[hybrid DFT (HSE06)] In2GaAlAs4 (Cm): computed smallest direct gap = 1.049 eV
[hybrid DFT (HSE06)] KLaHf2O6 (Pmm2): computed smallest direct gap = 5.369 eV
[PBEsol0] Y2GeSiO7 (Cm): computed smallest direct gap = 6.751 eV
[HSE06@PBE] Ag2HBr (P4/nmm): computed smallest direct gap = 2.067 eV
[DFT (PBE)] AlGa3N4 (P3m1): computed smallest direct gap = 2.063 eV [lab value: AlGa3N4 (alloy, P63mc): band gap = 3.95 eV (film, 106 nm, 300 K, spectroscopic ellipsometry)]
[hybrid DFT (HSE06)] zinc-blende GaSb: computed smallest direct gap = 0.724 eV [lab value: band gap = 0.67 eV (direct)]
[PW91+SOC] Zn2SSe (P-4m2): computed smallest direct gap = 1.547 eV
[PBEsol+SOC] Cs2PdC2 (P-3m1): computed smallest direct gap = 1.601 eV
[DFT (PBEsol)] KF (Fm-3m), uniaxial strain ε = +1% along [001]: computed smallest direct gap = 6.087 eV [lab value: unstrained KF (rocksalt, Fm-3m): band gap = 10.7 eV]
[DFT (PBEsol)] Sc2YAlN4 (Cm), on the lattice of Sc2AlInN4 (remark: doubtful: the gap is so narrow that the bands may be crossed or inverted): computed smallest direct gap = 1.145 eV
[DFT (PBE)] ScGaN2 (Pmmn), using the ScInN2 cell parameters: computed smallest direct gap = 1.171 eV
[HSE06@PBE] Sr3BAsO3 (P63/mmc), using the Ba3BAsO3 cell parameters: computed smallest direct gap = 1.954 eV